{"compound": "YPdTe2", "space_group": "P-3m1, No. 164", "method": "r2SCAN+rVV10", "magnetic moment [μB/atom]": 0.0}
{"compound": "BiFeO3", "space_group": "R-3, No. 148", "experiment": "BiFeO3 (R3c): volume = 12.47 Å³/atom (295 K, diffraction)", "method": "r2SCAN+U+rVV10", "volume [Å³/atom]": 15}
{"compound": "Hg9O2F14", "space_group": "P-3, No. 147", "method": "an optimally tuned hybrid (PBE-based, with a spin-orbit correction)", "calculated excess of the least direct gap over the band gap, by the optimally tuned hybrid [eV]": 0.07}
{"compound": "BaPbS2", "space_group": "Amm2, No. 38", "method": "r2SCAN", "electronic permittivity by r2SCAN": 6.72}
{"compound": "PbTiO4", "space_group": "I4_1md, No. 109", "method": "HSE06", "calculated band gap [eV]": 2.7}
{"compound": "La8Ni26Br3", "space_group": "P2/m", "method": "r2SCAN", "bulk modulus [GPa]": 66}
{"compound": "RuIrTe4", "space_group": "P2_1/c, No. 14", "method": "r2SCAN+rVV10", "density [g/cm³]": 10.01, "energy above competing phases [meV/atom]": 34, "cohesive energy [eV/atom]": 4.39, "states at Fermi level [per eV per atom]": 0.64}
{"compound": "Bi15NiTi15SbO56", "space_group": "C2", "method": "r2SCAN", "magnetic moment [μB/atom]": 0.0}
{"compound": "Ru3Pt2", "space_group": "R3m, No. 160", "method": "r2SCAN", "calculated band gap [eV]": 0.0}
{"compound": "GaAlO3", "space_group": "R3c", "system": "ion: O, by: vacancy, directions: 1", "method": "HSE06 (on a learned potential's structures, which DFT didn't relax again where its forces were small, with any size correction from that potential's own relaxations, and in HSE06's lattice)", "remark": "here with no correction for the supercell's size", "migration barrier for O by vacancies along the easiest path, by HSE06 [eV]": 1.48}
{"compound": "Tl2Mg12Zn12Te13Se13", "space_group": "P1", "method": "HSEsol", "energy above competing phases [meV/atom]": 67}
{"compound": "Sr3NiCu2", "space_group": "P-3m1, No. 164", "method": "r2SCAN", "volume [Å³/atom]": 30}
{"compound": "Ni5AuB4", "space_group": "C2/m", "method": "PBEsol", "density [g/cm³]": 9.83, "energy above competing phases [meV/atom]": 43, "states at Fermi level [per eV per atom]": 0.36}
{"compound": "Ra2PO2N2H(001) surface", "space_group": "P2_12_12_1, No. 19", "method": "r2SCAN+rVV10", "semilocal electron affinity [eV]": -1.03, "semilocal ionisation energy [eV]": 2.31}
{"compound": "LiBa4Lu3H6O6", "space_group": "Im-3m", "method": "r2SCAN", "magnetic moment [μB/atom]": 0.0}
{"compound": "LiB2C2", "space_group": "R-3m, No. 166", "method": "optB88-vdW", "magnetic moment [μB/atom]": 0.0}
{"compound": "Pd4Se", "space_group": "P-42_1c, No. 114", "method": "HSE06", "magnetic moment [μB/atom]": 0.0}
{"compound": "(CO2)3(BCl3)", "space_group": "R3, No. 146", "method": "r2SCAN+rVV10", "formation energy [eV/atom]": -1.3}
{"compound": "MgSO4", "space_group": "C2/m", "system": "(001) surface", "method": "r2SCAN+rVV10", "surface energy [J/m2]": 0.6}
{"compound": "BaAg2GeS4(101) surface", "space_group": "I-42m, No. 121", "method": "r2SCAN+rVV10", "surface energy [J/m2]": 0.6}
{"compound": "CsRb2Mg2Cl7", "space_group": "I4/mmm, No. 139", "method": "HSE06", "calculated least direct gap [eV]": 6.33}
{"compound": "NbTe2I2", "space_group": "P-1, No. 2", "system": "interstitial H atom", "method": "r2SCAN+rVV10, against HSE06's band edges", "defect's donor level, below the conduction-band bottom [eV]": 0.77, "defect's acceptor level, above the valence-band top [eV]": 0.38, "defect's deepest level, from the nearer band edge [eV]": 0.38}
{"compound": "Ba4As2Se", "space_group": "I-42d", "method": "r2SCAN", "density [g/cm³]": 5.20, "energy above competing phases [meV/atom]": -31, "cohesive energy [eV/atom]": 4.01}
{"compound": "Mg4SbTe2I", "space_group": "I-42m, No. 121", "method": "the study of doping limits (r2SCAN+rVV10, against HSE06's band edges)", "p-type doping limit above the valence-band top [eV]": 1.06, "n-type doping limit below the conduction-band bottom [eV]": 0.92, "lower doping limit [eV]": 0.92}
{"compound": "La8Ru3Si12", "space_group": "P-6m2, No. 187", "method": "r2SCAN", "mean energy of a set of vacancies [eV]": 1.76}
{"compound": "Cu3Cd2Zn2Al3Te8Se2", "space_group": "C2, No. 5", "method": "r2SCAN", "energy above competing phases [meV/atom]": 33}
{"compound": "ThSiO4", "space_group": "I4_1/a, No. 88", "system": "interstitial Cu atom", "method": "the study of a defect (r2SCAN, against HSE06's band edges)", "defect's formation energy in mid-gap, under the growth that favours it [eV]": 3.24, "mid-gap cost of interstitial Cu from its element [eV]": 3.24}
{"compound": "TaSe2", "space_group": "C2/m, No. 12", "method": "r2SCAN+D4", "shear modulus [GPa]": 27, "Young's modulus [GPa]": 66}
{"compound": "MoP2S", "space_group": "P-1, No. 2", "method": "r2SCAN", "volume [Å³/atom]": 18}
{"compound": "Na2Ti4O9", "space_group": "P-1", "method": "r2SCAN+rVV10", "formation energy [eV/atom]": -3.1}
{"compound": "Hf2NbO2N3(110) surface", "space_group": "Cmcm, No. 63", "method": "r2SCAN", "ionization potential [eV]": 5.8}
{"compound": "Ba3SrBi2RhIrO10", "space_group": "C2, No. 5", "method": "r2SCAN", "formation energy [eV/atom]": -1.9}